Calculated properties

RbRuC₃N₃ (100) surface in Fm-3m by r2SCAN+rVV10 (remark: may be polar) → surface energy σ 0.66 J/m^2
B1 HfN, compare: structure by LDA → theoretical E_g (LDA) 0.00 eV [lab value: band gap 0 eV (a metal, no gap)]
Be₃₁ZnO₃₂ in P-4m2 by r²SCAN → atomic volume 7.0 Å³/atom
LuB₁₂ (331) surface in Fm-3m by r²SCAN → E_vac − E_F 4.05 eV [lab value: LuB12 (phase not stated): work function 4.3 eV (compact sample, effective value at 1900 K, thermionic emission)]
SnHf in P2₁3, no spin by r2SCAN+rVV10 → heat of formation -0.34 eV per atom
antifluorite Be₂C by G0W0@r2SCAN → theoretical E_g,dir − E_g (G0W0, no excitonic effects) 3.34 eV
Sn₂LiNaBr₃Cl₃ (02-21) surface in R3 by r2SCAN+rVV10 → surface energy σ 0.24 J/m^2
AlN in Pbam by r²SCAN → ε_∞ (r2SCAN) 4.19 [lab value: AlN (P63mc): electronic permittivity 4.6]
Zn₂SiO₄-III (310) surface by r2SCAN+rVV10 → surface energy σ 1.06 J/m^2
Cu₃NaO₂ in Ibam, temperature: 600, bands: hse06, doping: 21 by r2SCAN's bands fitted to HSE06's (with spin-orbit coupling) → E_g used (HSE06+SOC, < 0 for band overlap) 2.26 eV
MoVHf in Imma by r²SCAN → atomic volume 17.0 Å³/atom
Mo₃Mn₂O₈ in P6₃mc by r2SCANh → atomic volume 11.4 Å³/atom [lab value: volume 11.50 Å³/atom (diffraction)]
Al₂Si₄O₁₂ in P-1 by HSE06 → theoretical direct gap E_g^dir 5.73 eV
W₂InLaO₈ in I-4 by r²SCAN → crystal density 6.81 g/cc, ΔE vs. competing phases 59 meV/atom, cohesive energy per atom 6.25 eV per atom
Nb₂Zr₃Ge₃ (11-22) surface in P6₃/mcm by r²SCAN → surface energy σ 2.01 J/m^2
SiC₄ in Pn-3m, temperature: 900, bands: hse06, carriers: holes, doping: 19 by AMSET without the carriers' screening of phonons (r2SCAN's bands fitted to HSE06's, with spin-orbit coupling) → AMSET thermopower at 900 K for 10¹⁹ cm⁻³ hole doping 600 uV/K, maximum p-type power factor at 900 K from AMSET 6.9 μW/(cm K²), (S²σ)_max for hole doping along the highest-PF axis (AMSET, T = 900 K) 6.9 μW/(cm K²), AMSET peak σS² along the most favorable axis divided by σS² along the least favorable axis at equal p-type doping and 900 K 1.0, peak p-type ZT at 900 K with an assumed lattice thermal conductivity 0.52
K2Mo3ReO12 in Fmmm by PBEsol → intrinsic resistivity at 300 K 10.7 micro-ohm cm
InBi₂K₃S₆ in C2/m by HSE06 → highest Γ-point phonon frequency without LO–TO splitting (HSE06) 267 cm⁻¹, IR intensity of the strongest mode (HSE06) 1671 km/mol per formula unit, HSE06 total integrated infrared absorption intensity per unit volume 19.40 km/mol per Å³, strongest IR line intensity normalized to the sum of all IR intensities, calculated with HSE06 27 %, wavenumber of the most intense infrared band calculated with HSE06 141 cm⁻¹
MgTm₅CaS₈ in Cmc2₁ by r²SCAN → lowest plasma energy ħω_p over all polarisations 0.56 eV, ω_p,mid/ω_p,max (principal values) 0.93, solar absorptivity of a planar surface 60 %, luminous transmittance in daylight (200 nm film) 2 %, quasi-static Q_LSPR (−ε_1/ε_2) at 555 nm 0.00, reflectivity at 555 nm 17 %
ZrHf₂K₆Te₆Cl₃ in P-31m by r2SCAN+rVV10 → atomic volume 30.4 Å³/atom
BaLi₂Te₂ in Pnma by evGW0 from r2SCAN → minimum direct band gap (evGW0) 3.38 eV
Sn₃ScLiO₈ in P6₃mc by HSE06 → magnetization M 0.00 μB per atom
chalcopyrite GaAgSe₂ in I-42d by an optimally tuned hybrid (PBE-based, with a spin-orbit correction) → excess of the minimum direct energy gap over E_g as predicted by the optimally tuned hybrid 0.00 eV
AlGaTb in P-6m2 by r²SCAN → ρ_ph(300 K) along the most conductive axis 24.60 micro-ohm cm, resistivity anisotropy ρ_max/ρ_min 1.09, r2SCAN electron-phonon resistivity at 77 K in the Ziman approximation 4.87 micro-ohm cm, temperature coefficient of the phonon-limited resistivity at room temperature in r2SCAN 0.353 % per K, r2SCAN Drude scattering time τ at room temperature 8.4 fs, Drude plasma frequency calculated with r2SCAN 4.80 eV
Fe3Co3Al4Si2 in Imm2 by PBEsol → shear modulus G 146 GPa, Young's modulus 358 GPa
TiTa2O4N2 in P42/mnm by r²SCAN → magnetization M 0.00 μB per atom
BaMn₂VO₈As in I-42d by r2SCAN+U → atomic volume 13.2 Å³/atom
Mg3B5C in P-6m2, spin-orbit: if heavy by linear response in r2SCAN → r2SCAN electron-phonon coupling constant λ including any spin-orbit correction 0.50
Sc₅As₃Te₂ (01-18) surface in R-3m by r²SCAN → surface energy σ 0.96 J/m^2
NF₃ in P2₁3 by r2SCAN+rVV10 → heat of formation -0.57 eV per atom
K₆Ta₃Nb₃O₂₄B₄ in Pm by r²SCAN → atomic volume 13.2 Å³/atom
In₂Li in Immm by r²SCAN → crystal density 5.86 g/cc, ΔE vs. competing phases 48 meV/atom, cohesive energy per atom 2.35 eV per atom, N(E_F) 0.30 per eV per atom